Computed values

r2SCAN meta-GGA gives Ag2Al13 [P-3m1] a volume of 16.1 Å³/atom.
r2SCAN meta-GGA gives Zr4RhCu [P4/mmm] a volume of 19.4 Å³/atom.
r²SCAN+rVV10 predicts that CdC4HO4N3·2H2O [P21/c] has a volume of 10.2 Å³/atom. In the lab, it shows a volume of 10.47 Å³/atom (298 K, diffraction).
r2SCAN meta-GGA gives Ag2CdSiTe3S [Cm] a volume of 28.9 Å³/atom.
r²SCAN+rVV10 gives Li2In2SiSe6 [Cc] a volume of 25.2 Å³/atom. Experimentally, it has a volume of 25.07 Å³/atom (296 K, diffraction).
r2SCAN meta-GGA predicts that CrNi2B4 [Immm] has a volume of 7.8 Å³/atom.
r2SCAN meta-GGA gives USi2 (uranium disilicide) [I41/amd] a volume of 18.7 Å³/atom. When it is measured, the volume is 18.14 Å³/atom (diffraction).
r2SCAN meta-GGA gives TiRh4Be3 [P4/mmm] a volume of 11.6 Å³/atom.
r2SCAN meta-GGA gives AgCoS2 [R-3m] a volume of 17.2 Å³/atom.
rev-vdW-DF2 gives 1T-stannic sulfide a volume of 23.1 Å³/atom.
r²SCAN+rVV10 predicts that ThTcGe2 [Pnma] has a volume of 20.0 Å³/atom.
r²SCAN+rVV10 gives Ag2GeSeS2 [Imm2] a volume of 23.1 Å³/atom.
r²SCAN+U predicts that GdTiO3 [Pnma] has a volume of 11.9 Å³/atom.
r²SCANh predicts that Ag16BiGa15Te8S24 [P1] has a volume of 23.8 Å³/atom.
DFT (PBEsol) predicts that BaTaS3 [P63/mmc] has a volume of 22.4 Å³/atom. When it is measured, the volume is 23.31 Å³/atom (diffraction).
r²SCAN+rVV10 gives Ba3SiS5 [Pnma] a volume of 26.9 Å³/atom. Experiment gives it a volume of 27.44 Å³/atom (diffraction).
r2SCAN meta-GGA gives Y4Pt3Si [Pm] a volume of 22.3 Å³/atom.
r2SCAN meta-GGA gives TiTa2Mo [Immm] a volume of 17.1 Å³/atom.
r²SCANh gives Y27SiN26 [Fm-3m] a volume of 15.0 Å³/atom.
r2SCAN meta-GGA gives vysotskite (palladium monosulfide) a volume of 17.4 Å³/atom. In the lab, it shows a volume of 17.07 Å³/atom (diffraction).
r2SCAN meta-GGA gives Zr36C18O12N [C2/m] (without spin polarization) a volume of 13.6 Å³/atom.
r²SCAN+rVV10 gives HoMoO4Br [C2/m] a volume of 17.2 Å³/atom.
r2SCAN meta-GGA gives AgZn2BO4 [I-42m] a volume of 10.4 Å³/atom.
r2SCAN meta-GGA gives Tb2FeCo3 [R-3m] a volume of 15.6 Å³/atom.
r2SCAN meta-GGA gives CdZnSe2 [P-4m2] a volume of 25.6 Å³/atom.
r2SCAN meta-GGA predicts that ReP4 (rhenium tetraphosphide) [P-1] has a volume of 16.0 Å³/atom.
r²SCAN+rVV10 gives ScGeTe3 [P21/m] a volume of 29.7 Å³/atom.
r²SCAN+rVV10 predicts that La2ZnSnBi3 [P-4m2] has a volume of 29.9 Å³/atom.
r2SCAN meta-GGA gives CoNb8Mo3O32 [P1] a volume of 13.9 Å³/atom.
r2SCAN meta-GGA predicts that Zr2NiAl8 [P4/mmm] has a volume of 16.4 Å³/atom.
r2SCAN meta-GGA predicts that ScNbN2 [Pnma] has a volume of 11.3 Å³/atom.
r2SCAN meta-GGA gives Ti2GaN [P63/mmc] a volume of 12.9 Å³/atom.